YLuAl2O6 (P-3m1); SevenNet-0+D3(BJ) (machine-learned potential); volume 12 Å³ per atom
CdCo3O4 (P3m1); DFT-PBE; volume 13 Å³ per atom
Li2MnFeF7 (Imm2); PBE+U; volume 13 Å³ per atom
PtNi3GeSi3 (Pm); DFT-PBE; volume 14 Å³ per atom
In2NAs (P-4m2); SCAN; volume 21 Å³ per atom
PbSnO2Se (P4/mmm); DFT (LDA); volume 18 Å³ per atom
Mn2OSe (R-3m); DFT-PBEsol; volume 13 Å³ per atom
ordered Ta0.5Nb0.5P2 (Cm); PET-MAD-S 1.6 (machine-learned potential); volume 16 Å³ per atom
ordered PbHf0.5Ti0.5O3 (P4mm), relaxed from the Cm phase; MACE-MPA-0 (machine-learned potential); volume 14 Å³ per atom
wurtzite SiGe (P63mc); DFT (LDA); volume 21 Å³ per atom
HgZn5S4Se2 (Cm), +1% biaxial strain parallel to (001); Stillinger-Weber (force field); volume 22 Å³ per atom
GaF3 (R-3c); optB88-vdW; volume 11 Å³ per atom [observed: volume = 11.77 Å³/atom (293 K, diffraction)]
NbFeGa (Pnma); DFT-PBE; volume 15 Å³ per atom
Cu2S (Pn-3m); DFT-r2SCAN; volume 20 Å³ per atom [observed: Cu2S (P43212): volume = 15.02 Å³/atom (diffraction)]
PbHf2SiO8 (P2); DFT-PBE; volume 12 Å³ per atom
Fe3SnGe (R3m); DFT-PBE; volume 15 Å³ per atom
ordered Ta0.4Nb0.6As (R-3m); PET-OMAD-S (machine-learned potential); volume 18 Å³ per atom
Ho2Mn3Os (Ama2); DFT-PBE; volume 17 Å³ per atom
ordered Sn0.5Ge2Si0.5N4 (C2/m); DFT-PBE; volume 11 Å³ per atom
ordered Cs0.75Rb0.25Cl (Cmmm); DFT-PBE; volume 36 Å³ per atom
La2PbSnO6 (P4/mmm); DFT-r2SCAN; volume 15 Å³ per atom
ordered AuIn0.5Ga0.5O2 (C2/m); DFT-PBEsol; volume 13 Å³ per atom
Lu2ScZn9 (P-3m1); DFT-PBE; volume 18 Å³ per atom
ScAuH2F2 (R3m); PBE+D3(BJ); volume 14 Å³ per atom